DFT results

rutile germanium dioxide (P4_2/mnm), +1% [110] uniaxial strain by PET-OMat-S (machine-learned potential) => cell volume per atom 9.8 A^3/atom; vs experiment: unstrained GeO2 (P42/mnm): volume = 9.20 Å³/atom (diffraction)
In2SnSe (I-42d) by DFT (LDA) => cell volume per atom 31.1 A^3/atom